First-principles data

crystal	symmetry	case	functional	remark	result	experiment
CaO$_2$Pb	P-6m2	-	HSE06@PBE	-	calculated band gap 2.45 eV	-
Cu$_2$Ni$_2$Ru	C2/m	-	CHGNet 0.3.0 (machine-learned potential)	-	volume 11.9 Å³ per atom	-
Cs$_2$F$_7$Ni$_2$Rb	I4/mmm	-	PBE+U	-	volume 17.1 Å³ per atom	-
C$_2$CrTa	R-3m	ferromagnetic order	PBEsol	-	net magnetic moment 0.40 μB per atom	-
GaN$_6$Sc$_3$Y$_2$	C2/m	-	PBE	-	density 5.219 g/cm³; mean distance to the nearest neighbour 2.247 Å; lattice constant a 5.730 Å; lattice constant b 9.749 Å; lattice constant c 5.678 Å; β of the conventional cell 110.7 °	-
GaInO$_3$	R3c	-	PBEsol	-	formation energy -1.79 eV per atom	-
Li$_3$Mn$_3$O$_8$Sb	C2/m	-	LAK	doubtful: it includes the strain energy of another functional's geometry	formation energy -2.09 eV per atom	-
N$_6$Nb$_5$Ta	Pmm2	+0.5% (100) biaxial strain	PBEsol	-	lattice constant a 2.921 Å; lattice constant b 8.611 Å; lattice constant c 5.093 Å; density 9.456 g/cm³; mean distance to the nearest neighbour 2.215 Å; shortest distance from Ta to its first shell of neighbours 2.213 Å	-
cerium monoxide	Fm-3m	-	PBEsol	-	lattice constant a 4.914 Å; density 8.740 g/cm³; mean distance to the nearest neighbour 2.457 Å	a = 5.089 Å (powder), density = 7.9 g/cm³
NaCl-type thulium nitride	-	-	PBE	-	net magnetic moment 0.95 μB per atom	-
ZrHf4N5	Immm	-	AM05	-	density of states within about 0.2 eV of the Fermi level 0.292 states/eV per atom	-
ordered Hf$_{0.5}$Zr$_{0.5}$	R-3m	-	SevenNet-l3i5 (machine-learned potential)	-	bulk modulus 102 GPa	-
Ir$_3$Pa	Pm-3m	-	r2SCAN+SOC	-	volume 16.8 Å³ per atom	volume = 16.57 Å³/atom (diffraction)
ordered Hf$_{0.5}$Zr$_{0.5}$Se$_2$	P4/nbm	-	PBEsol	doubtful: the gap is so narrow that the bands may be inverted	mean electron effective mass 0.51 electron masses	-
S$_3$Se$_3$Sn$_2$Ti	-	two-dimensional (2D) nanosheet, +1% uniaxial strain along the shortest lattice vector, other dimensions fixed	SCAN	doubtful	electron affinity 6.07 eV	-
ordered Ge$_{1.5}$Si$_{1.5}$N$_4$	Cc	+2% (010) biaxial strain	PET-OMAD-S+D3(BJ) (machine-learned potential)	-	volume 11.6 Å³ per atom	-